{"formula": "trigonal Al2PAs", "sg": "P3m1", "xc": "DFT-PBEsol", "calculated band gap [eV]": 1.6}
{"formula": "trigonal CaMg2N2 (calcium magnesium nitride)", "sg": "P-3m1", "case": "-0.8% equibiaxial strain in (0001)", "xc": "DFT-PBEsol", "transverse speed of sound in a polycrystal [km/s]": 5.115, "elastic Debye temperature [K]": 718.7}
{"formula": "fluorite cadmium(II) fluoride", "sg": "Fm-3m", "case": "12 GPa", "xc": "DFT-r2SCAN", "mean electron mass [electron masses]": 0.40, "lab value": "CdF2 (Fm-3m) at ambient pressure: electron mass = 0.4 m_e"}
{"formula": "alpha-germanium monotelluride", "sg": "R3m", "case": "3 GPa", "xc": "DFT (LDA)", "volume [Å³ per atom]": 24, "lab value": "GeTe (Fm-3m) at ambient pressure: volume = 26.81 Å³/atom (diffraction)"}
{"formula": "delafossite copper gallium oxide", "xc": "DFT-PBEsol", "lattice constant a [Å]": 2.974, "lattice constant c [Å]": 17.14, "density [g/cm³]": 6.271, "mean distance to the nearest neighbour [Å]": 1.882, "shortest distance from O to its first shell of neighbours [Å]": 1.845, "longest distance from O to its first shell of neighbours [Å]": 1.993, "lab value": "a = 3.028, c = 17.112 Å (diffraction), density = 6.034 g/cm³ (X-ray)"}
{"formula": "zinc-blende ZnSe", "case": "-1.5% equibiaxial strain in (001)", "xc": "DFT-PBEsol", "lowest optical phonon at the zone centre (negative if imaginary) [cm⁻¹]": 212.7, "mean lattice thermal conductivity at 300 K [W/(m K)]": 19.73, "lattice thermal conductivity across the c axis at 300 K [W/(m K)]": 19.57, "lattice thermal conductivity along the c axis at 300 K [W/(m K)]": 20.05, "mean lattice thermal conductivity at 300 K with a single isotope of each element [W/(m K)]": 20.80, "lab value": "unstrained ZnSe (F-43m): thermal conductivity = 18 W/(m K) (polycrystal, CVD), thermal conductivity = 19 W/(m K) (300 K), thermal conductivity = 18 W/(m K) (300 K, CVD material)"}
{"formula": "zinc-blende InP", "sg": "F-43m", "case": "+2.4% uniaxial strain along [111]", "xc": "GW (G₀W₀@PBE)", "calculated smallest direct gap [eV]": 0.991, "lab value": "unstrained InP (zinc blende, F-43m): band gap = 1.34 eV (300 K)"}
{"formula": "cubic TaGa3", "sg": "Pm-3m", "xc": "rSCAN", "remark": "doubtful", "mean Fermi velocity [10⁵ m/s]": 5.331}
{"formula": "trigonal Ni2Ga3", "sg": "P-3m1", "xc": "LDA+SOC", "density of states within about 0.2 eV of the Fermi level [states/eV per atom]": 0.275}
{"formula": "tetragonal RbN3 (rubidium azide)", "sg": "P4/mmm", "case": "+1.5% equibiaxial strain in (100)", "xc": "DFT-PBEsol", "remark": "without LO-TO splitting", "top optical phonon [cm⁻¹]": 2156, "lab value": "unstrained RbN3 (I4/mcm): highest zone-centre phonon = 2008 cm⁻¹ (infrared)"}
{"formula": "rock-salt sodium iodide", "xc": "DFT-PBEsol", "volume [Å³ per atom]": 33, "lab value": "volume = 33.90 Å³/atom (diffraction)"}
{"formula": "MoRuRhAl", "sg": "P4mm", "xc": "PET-OMat-S (machine-learned potential)", "lowest optical phonon at the zone centre (negative if imaginary) [cm⁻¹]": 131.8}